DFT results

formula & space group & case & observed & method & remark & result \\
\hline
AlAs3Ga3Sb & R3m, rhombohedral & biaxially strained by -1.2% in the (0001) plane & - & DFT (LDA) & - & computed VBM–CBM gap 0.00 eV \\
Zr2VS4Te2 & Cm & - & - & rev-vdW-DF2 & - & E_f -1.16 eV atom⁻¹ \\
AlCoMnRh & F-43m, cubic & - & - & DFT-PBEsol & - & volume 12.3 Å³ per atom \\
Co2Cu3NiSn2 & Pm, monoclinic & - & - & DFT-PBEsol & - & DOS within ~0.2 eV of E_F 0.756 states/eV per atom; spin polarization near the Fermi level -36.88 %; maximum local spin moment 1.011 μB \\
BaCa2Si4SrZn4 & C2/m, monoclinic & - & - & DFT (r2SCAN) & - & volume 23.2 Å³ per atom \\
Ag3Cu2Gd6Zn & I4mm, tetragonal & - & - & DFT-PBEsol & without LO-TO splitting & highest Γ-point phonon frequency 128 cm⁻¹ \\
GaAl2As3 & P3m1 & - & - & DFT-PBEsol & - & computed VBM–CBM gap 1.09 eV \\
Au3CrNi4 & I4/mmm, tetragonal & in the CrPt4Au3 lattice & - & PBEsol+DMFT & - & long-time d-shell moment in the paramagnet (maximum over sites) 4.397 μB; highest instantaneous on-site magnetic moment of the d electrons 4.474 μB \\
Al5Co2Ta & I4/mmm, tetragonal & under 6 GPa pressure & - & EAM (force field) & doubtful: it relaxed to a cell whose proportions differ from the given one's by over 8% & volume 14.5 Å³ per atom \\
Br6SbTl3 & Fm-3m, cubic & in the Cs3SbBr6 lattice & - & DFT (r2SCAN) & - & average distance from each atom to its closest neighbor 3.193 angstrom; mean first-shell distance at the Tl site 4.152 angstrom \\
Co3Ni2PdPt2 & Pmmm, orthorhombic & uniaxial strain ε = +1.2% along [001] & - & DFT-PBEsol & - & net magnetization 1.02 Bohr magnetons per atom \\
B2 RuTi & - & -1.5% strain along [111], no Poisson relaxation & - & SevenNet-l3i5 (machine-learned potential) & - & energy difference ΔE with respect to the unstrained lattice 3.363 meV atom⁻¹; tension-positive uniaxial stress -4.963 GPa \\
PtV4 & Fmmm, orthorhombic & under 12 GPa pressure & - & DFT-PBEsol & - & DOS within ~0.2 eV of E_F 1.077 states/eV per atom; Voigt–Reuss–Hill shear modulus 63.38 GPa; Young's modulus (Voigt–Reuss–Hill average) 176.4 GPa; VRH Poisson's ratio 0.391; aggregate compressional wave velocity V_P 5.851 km/s; transverse acoustic velocity v_T in polycrystalline form 2.473 km/s \\
Bi2CsFe2 & I4/mmm, tetragonal & - & - & DFT (r2SCAN) & - & volume 26.9 Å³ per atom \\
AuCa2Pt & Amm2, orthorhombic & - & - & DFT (r2SCAN) & - & DOS within ~0.2 eV of E_F 0.332 states/eV per atom; average band velocity magnitude at E_F 7.095 10⁵ m/s \\
C20H28Se4 & P-1, triclinic & - & - & HSE06+D3 & - & computed VBM–CBM gap 1.92 eV \\
Cs2NaNF6 & Fm-3m & at 9 GPa & - & r²SCAN+D4+SOC & - & electron band mass 1.53 m_e \\
Al5Rh6Ta & Cmmm, orthorhombic & - & - & MACE-MPA-0 (machine-learned potential) & doubtful: the cell is unstable against strain in DFT & bulk modulus B 213 GPa \\
C24H15NF6O8S8 & P-1, triclinic & - & - & DFT (LDA) & doubtful: the gap is so narrow that the bands may be inverted & electron band mass 2.97 m_e \\
phosphorus & P2/m, monoclinic & - & P (white, I-43m): shear modulus 1.77 GPa, Young's modulus 4.61 GPa, Poisson's ratio 0.335 & rVV10 & - & Voigt–Reuss–Hill shear modulus 19.09 GPa; Young's modulus (Voigt–Reuss–Hill average) 48.00 GPa; VRH Poisson's ratio 0.257 \\
NaLiTlPO4 & I-4 & - & - & MACE-MPA-0 (machine-learned potential) & - & elastic stiffness constant C44 15.65 GPa; VRH Poisson's ratio 0.347; aggregate compressional wave velocity V_P 3.964 km/s; transverse acoustic velocity v_T in polycrystalline form 1.918 km/s; Debye temperature from elastic constants 266.4 K \\
BaTiTe3 & P3m1 & - & - & DFT-PBEsol & without LO-TO splitting & highest Γ-point phonon frequency 230 cm⁻¹ \\
CuF2 & Cmce & on the lattice of AuF2 & CuF2 (P21/c): ordered moment 0.75 μB (for Cu, at 1.9 K, by neutron diffraction, on a powder) & DFT (LDA) & - & DOS within ~0.2 eV of E_F 0.724 states/eV per atom; maximum local spin moment 0.000 μB \\
CsSeTl & P4/nmm, tetragonal & - & - & SevenNet-0 (machine-learned potential) & doubtful: it relaxed to a cell whose proportions differ from the given one's by over 8% & volume 39.1 Å³ per atom \\